First-principles data

We ran hybrid DFT (HSE06) on Na3PO4 in No. 121 (using the Na3VO4 cell parameters) and found that its calculated smallest direct gap is 5.176 eV.
When Co3SeSn2S in No. 160 is calculated with DFT-PBEsol, the lattice constant a is 5.324 Å, the lattice constant c is 13.26 Å, the density is 8.042 g/cm³ and the mean distance to the nearest neighbour is 2.305 Å.
We ran hybrid DFT (HSE06) on Sc5AlIn2N8 in No. 3 (-2.25% (001) biaxial strain) and found that its calculated band gap is 2.45 eV.
We ran DFT-PBE on ZrNbMn in No. 74 (-0.8% [001] uniaxial strain) and found that its density of states within about 0.2 eV of the Fermi level is 0.885 states/eV per atom, its spin polarisation near the Fermi level is 10.05 %, its largest spin moment on one atom is 0.501 μB, its energy relative to the unstrained cell is 0.411 meV/atom and its uniaxial stress, positive in tension is -0.848 GPa.
We ran DFT-PBEsol on SnHfO4 in No. 65 (remark: without LO-TO splitting) and found that its highest zone-center phonon is 769 cm-1.
When Li2CuS2 in I-4 is calculated with vdW-DF2, the volume is 18.4 Å³/atom.
When Cd2P2O7 in No. 12 is calculated with DFT-PBE, the electron effective mass is 0.40 m_e.
We ran DFT-PBEsol on ThPd in Pnma and found that its calculated band gap is 0.00 eV.
We ran DFT-PBEsol on an atomically thin sheet of GeBiInTe4 and found that its mean distance to the nearest neighbour is 2.929 Å, its height between the outermost atoms is 10.72 Å, its lattice constant a is 4.231 Å and its mean distance from the In site to its 6 nearest neighbours is 2.985 Å.
We ran AM05 on tausonite (SrTiO3) (-4.5% (111) biaxial strain) and found that its electron effective mass is 0.48 m_e. When SrTiO3 (Pm-3m) is measured, the electron mass is 1.8 mₑ (roughly, a density-of-states mass, at light doping, below 9 K, from the electronic specific heat, on Nb-doped single crystals).
When HfSn3S8 in R-3m (+0.5% biaxial strain in the (0001) plane) is calculated with DFT-PBEsol, the electron effective mass is 0.42 m_e.
We ran PET-OMAD-S (machine-learned potential) on Sn4S2TeSe in Pm (at 3 GPa) and found that its volume is 24.4 Å³/atom.
We ran revPBE on Sr2HfSnO6 in No. 123 (9 GPa) and found that its calculated band gap is 4.47 eV.
We ran GFN1-xTB (tight binding) on B3 AgCl (+2% [110] uniaxial strain) and found that its calculated smallest direct gap is 2.630 eV. As measured, unstrained AgCl (Fm-3m) has a smallest direct gap of 5.15 eV.
When Ga4N3As in P3m1 (-1.5% uniaxial strain along [1-100]) is calculated with DFT (LDA), the lattice constant a is 3.271 Å, the lattice constant c is 11.35 Å, the density is 6.194 g/cm³, the mean distance to the nearest neighbour is 1.992 Å, the shortest distance from As to its first shell of neighbours is 2.310 Å and the longest distance from As to its first shell of neighbours is 2.464 Å.
We ran DFT-PBEsol on a sheet of WMoSe4 and found that its ionization potential is 5.26 eV.
We ran DFT-PBEsol on La2TiO5 in No. 62 (+2% (001) biaxial strain, out-of-plane dimension fixed) and found that its mean distance to the nearest neighbour is 2.072 Å, its shortest distance from La to its first shell of neighbours is 2.366 Å and its longest distance from La to its first shell of neighbours is 2.585 Å.
When In2AlPAs2 in No. 44 ([010]–[001] shear strain: +1.5%) is calculated with DFT (r2SCAN), the electron effective mass is 0.08 m_e.
When NaCl-type SnSe is calculated with DFT (r2SCAN), the formation energy is -0.41 eV/atom. When SnSe (Pnma) is measured, the formation enthalpy is -88.6 kJ/mol.
We ran DFT (r2SCAN) on Sn3PbGe4Si4 in Cm (-1% uniaxial strain along [010]) and found that its lattice constant a is 13.84 Å, its lattice constant b is 4.138 Å, its lattice constant c is 11.94 Å, its density is 5.197 g/cm³, its mean distance to the nearest neighbour is 2.471 Å and its shortest distance from Ge to its first shell of neighbours is 2.383 Å.
We ran hybrid DFT (HSE06) on Ba2SnTiO6 in No. 225 and found that its calculated band gap is 4.19 eV.
When GaAlNAs in No. 156 is calculated with DFT-PBE (remark: doubtful), the mean Fermi velocity is 3.788 10⁵ m/s.
We ran DFT-PBE on MnFeCo3Pt3 in No. 99 and found that its density of states within about 0.2 eV of the Fermi level is 0.993 states/eV per atom, its spin polarisation near the Fermi level is -41.99 % and its largest spin moment on one atom is 3.488 μB.
We ran optB88-vdW on NbReMo2Se8 in No. 44 and found that its shear modulus (Hill average) is 28.71 GPa, its Young's modulus (Hill average) is 71.49 GPa and its Poisson's ratio (Hill average) is 0.245.
We ran DFT (LDA) on BiSbSe2Te in No. 160 and found that its bulk modulus is 45 GPa. In experiments on BiSbSe2Te (alloy, R-3m), the bulk modulus is 46.5 GPa (high-pressure X-ray diffraction).
We ran DFT-PBE on W3FeNi2B in No. 227 and found that its largest spin moment on one atom is 1.590 μB.
We ran DFT-PBE on MoTa2VO8 in No. 8 (+0.5% (001) biaxial strain) and found that its longest distance from Mo to its first shell of neighbours is 1.777 Å and its strain normal to the (001) plane is -0.456 %.
When Cs4Pb3GeBr12 in No. 229 is calculated with DFT-PBEsol, the hole mass (harmonic mean over directions) is 0.112 m_e.
When Mg2SnSiN4 in No. 82 (-0.75% (100) biaxial strain) is calculated with DFT-PBEsol, the calculated smallest direct gap is 2.367 eV.
We ran mBJ on Li8ZrO6 in No. 148 and found that its calculated band gap is 6.14 eV.
We ran r2SCAN+D3(BJ) on Ga3AlAs4 in No. 156 (+1.2% [0001] uniaxial strain) and found that its calculated smallest direct gap is 1.085 eV. When Ga0.75Al0.25As (alloy, F-43m) is measured, the band gap is 1.81 eV (film, 300 K, direct, reflectivity).
When W2Mo2SSe7 in No. 8 (-1.5% (100) biaxial strain) is calculated with PBE+D3(BJ), the hole mass (harmonic mean over directions) is 0.994 m_e, the energy relative to the unstrained cell is 6.625 meV/atom and the mean in-plane stress, positive in tension is -3.721 GPa.